DFT results

formula & space group & case & method & remark & net magnetic moment [μB/atom] & experiment \\
\hline
Sr3HfMn2O9 & P4mm & - & LDA+U & - & 0.00 & - \\
rhombohedral Rh-Co compound RhCo & R-3m & at 1.5 GPa & PBEsol & - & 1.07 & - \\
stannite CoCu2S4Si & - & under biaxial strain of -0.8% in the (001) plane & PBEsol & - & 0.00 & - \\
Na2MnF4 & I4/mmm & - & HSE06 & - & 0.00 & - \\
V2TaNbO8 & C2/m & - & optB88-vdW & - & 0.32 & - \\
rhombohedral strontium titanium hafnium oxide (SrTi2HfO6) & R32 & - & PBE & - & 0.16 & - \\
tetragonal lanthanum cobalt aluminum oxide (La2CoAlO6) & P4/mmm & - & r2SCAN & - & 0.00 & - \\
monoclinic MnPS3 & C2/m & - & HSE03 & - & 0.00 & - \\
monoclinic chromium nickel boride (CrNiB8) & C2/m & - & r2SCAN & - & 0.13 & - \\
triclinic thallium cobalt tungsten oxide (TlCoW2O8) & P1 & - & r2SCAN & - & 0.33 & - \\
Ti3VO8 & C2/m & +3.6% shear strain between [010] and [100] & PBE & - & 0.08 & - \\
orthorhombic manganese cobalt phosphide (MnCoP) & Pnma & - & r2SCAN+rVV10 & - & 1.03 & net moment = 1.01 μB/atom (from the magnetisation) \\
trigonal GeMnO6Sr2 & P-3m1 & in the Sr2PbMnO6 lattice & PBEsol & - & 0.30 & - \\
tetragonal Co-Cu compound CoCu2 & I4/mmm & - & r2SCAN & doubtful: the run may have ended in a false, metastable or unconverged electronic or spin state & 0.57 & - \\
CrSe2 & P-3m1 & - & LDA & - & 0.72 & - \\
tetragonal FeLiO4P & I-4 & - & PBEsol & - & 0.57 & FeLiO4P (orthorhombic olivine, Pnma): saturation moment per atom = 0.6286 μB (single crystal, in a saturating field, 5 K, pulsed-field magnetization) \\
trigonal titanium chromium nitride (Ti2CrN3) & P-3m1 & [1-100], [0001] shear strain component = +6.75% & r2SCAN & - & 0.44 & - \\
CoCuRh4O8 & F-43m & - & PBEsol & - & 0.25 & - \\
hexagonal Cu-Fe compound CuFe & P-6m2 & under biaxial strain of -3% in the (10-10) plane & r2SCAN & - & 1.38 & unstrained CuFe (alloy, Fm-3m): saturation moment per atom = 1.162 μB (0 K, saturation magnetization) \\
rhombohedral CrNaSSe & R3m & - & revPBE & - & 0.75 & - \\
rhombohedral Ni-Rh-Co compound NiRhCo2 & R-3m & - & PBEsol & doubtful & 1.17 & - \\
cubic Ta-Nb-Co compound TaNbCo4 & F-43m & uniaxial ε_[001] = -2.4%, ε_⊥ = 0 & PBE & - & 0.12 & - \\
monoclinic manganese iron gallium arsenide (MnFeGaAs) & P2_1 & under biaxial strain of +1.5% in the (010) plane & r2SCAN & - & 1.06 & - \\
siderite (CFeO3) & R-3c & magnetic moments reversed on every other (0001) plane & PBEsol & - & 0.00 & - \\